Simulation summary

Sr2P2Se6 (P21/c) | HSE06 | energy of formation -1.1 eV per atom
Fe4Ti2O9 (P1) | r²SCAN+U | energy of formation -2.3 eV per atom
chalcopyrite magnesium silicon nitride | r²SCAN | energy of formation -1.3 eV per atom
Fe5B2 (C2/c) | r²SCAN | energy of formation -0.1 eV per atom
Mn2V3O8 (P63) | HSE06 | energy of formation -2.4 eV per atom
orthorhombic Ba2SiO4 (Pnma) | r²SCAN | energy of formation -3.3 eV per atom [measured: formation enthalpy -2297 kJ/mol (298 K, calorimetry)]
CuZn2GaTe4 (I-4) | r²SCAN | energy of formation -0.5 eV per atom
RaPd2P4 (I4/mmm) | r²SCAN | energy of formation -0.7 eV per atom
fluorite calcium fluoride | r²SCAN+rVV10 | energy of formation -4.3 eV per atom [measured: formation enthalpy -1228 kJ/mol (fluorite, 298.15 K)]
ThNi2B2 (C2/c), no spin | r²SCAN | energy of formation -0.5 eV per atom
YMn4Al8 (I4/mmm) | r²SCAN | energy of formation -0.4 eV per atom
Sr2Ti3O8 (C2/m) | r²SCAN | energy of formation -3.4 eV per atom
AlNbO4 (C2/m) | r²SCAN | energy of formation -3.0 eV per atom
Mn3Ge5 (P-4n2) | r²SCAN | energy of formation 0.0 eV per atom
Ti2Sn3 (Cmce) | r²SCAN | energy of formation -0.3 eV per atom
rhombohedral Bi2Te3 (R-3m), no spin | rev-vdW-DF2 | energy of formation -0.2 eV per atom [measured: Bi2Te3 (R-3m): formation enthalpy -77.4 kJ/mol (298 K)]
Gd2HgO4 (P-3m1) | HSE06 | energy of formation -2.7 eV per atom
Na4OCl2 (I4/mmm) | r²SCAN | energy of formation -1.8 eV per atom
SrLaMnSbO6 (Pc) | r²SCAN | energy of formation -2.6 eV per atom
Mg3Ni3MnO8 (R-3m) | r²SCAN+U | energy of formation -2.1 eV per atom
rutile TiO2 (P42/mnm) | r²SCAN | energy of formation -3.3 eV per atom [measured: formation enthalpy -218 kcal/mol, or -3.151 eV/atom (rutile, 298 K)]
TiRe2 (I4/mmm) | r²SCAN | energy of formation -0.4 eV per atom
ErPdGa2 (Cmcm) | r²SCAN | energy of formation -0.9 eV per atom
HfZrO4 (HZO) (P21) | r²SCAN | energy of formation -3.8 eV per atom
Ba3(BO3)P (P63/mmc) | r²SCAN+rVV10 | energy of formation -2.5 eV per atom
Ti6SiN4 (Cmcm) | r²SCAN | energy of formation -1.6 eV per atom
Mg2Sc3CrS8 (R-3m) | r²SCAN | energy of formation -1.8 eV per atom
CaFe2Si4O12 (C2) | r²SCAN+U | energy of formation -2.8 eV per atom
Cu3AsO4 (I-42m) | r²SCAN | energy of formation -0.7 eV per atom
B27 titanium monosilicide, no spin | r²SCAN | energy of formation -0.8 eV per atom [measured: TiSi (Pnma): formation enthalpy -39.2 kcal/mol (298 K)]
Ni5Al3 (Cmmm) | r²SCAN | energy of formation -0.6 eV per atom
Bi2Mg4O9 (P-3c1) | r²SCAN | energy of formation -2.0 eV per atom